Calculated properties

Experiment gives YVO4 (I41/amd) at ambient pressure a volume of 13.28 Å³/atom (diffraction). With r2SCAN, we obtain for scheelite-type YVO4 (at 1.5 GPa) a volume of 11.7 Å3/atom.

Calculations on NiIrSn8 (C222, orthorhombic) with PBEsol yield a volume of 22.4 Å3/atom.

Calculations on Ag4In3 (I4/mmm, tetragonal) (at 10 GPa) with r2SCAN yield a volume of 18.1 Å3/atom.

When SrO2 (I4/mmm) is measured, the volume is 13.76 Å³/atom (diffraction). Calculations on SrO2 (Pnma, orthorhombic) with rMS-RPBEl yield a volume of 18.3 Å3/atom.

With r2SCAN, we obtain for Ti3Sn (Cmcm, orthorhombic) (at 12 GPa) a volume of 16.4 Å3/atom.

Calculations on Ta5Cr2 (R-3m, rhombohedral) (+1.5% biaxial strain in the (0001) plane) with optPBE-vdW yield a volume of 16.7 Å3/atom.

Calculations on TaIrGe (P-42m, tetragonal) with r²SCAN+D3(BJ) yield a volume of 18.1 Å3/atom.

Calculations on SrCuO6I (P-31c, trigonal) (-2% biaxial strain in the (0001) plane) with PET-OMat-S (machine-learned potential) yield a volume of 13.8 Å3/atom.

Calculations on RuGeO4 (Cmmm, orthorhombic) with PBEsol yield a volume of 10.0 Å3/atom.

Calculations on K2SnAs2 (Ibam) with CHGNet 0.3.0+D3(BJ) (machine-learned potential) yield a volume of 31.4 Å3/atom.

When C8H6F3NO (P-1) is measured, the volume is 10.30 Å³/atom (150 K, diffraction). Calculations on C8H6F3NO (P-1, triclinic) with HSE06+D3(BJ) yield a volume of 10.2 Å3/atom.

With r²SCAN+rVV10, we obtain for HfMoS2Te2 (P-6m2, hexagonal) a volume of 22.4 Å3/atom.